With r2SCAN+rVV10, we obtain for the HgInAsSe (001) surface (P-4m2) a surface energy of 0.26 J/m^2.

Calculations on CaAl₂O₄ (P2₁/m) with AFQMC on the volume (with the RPA's size correction) yield a V_AFQMC of 10.85 Å³ per atom, a volume correction ΔV/V from AFQMC of 0.7 % and a B_AFQMC of 159.5 GPa. In the lab, CaAl2O4 (P21/c) shows a volume of 12.73 Å³/atom (diffraction).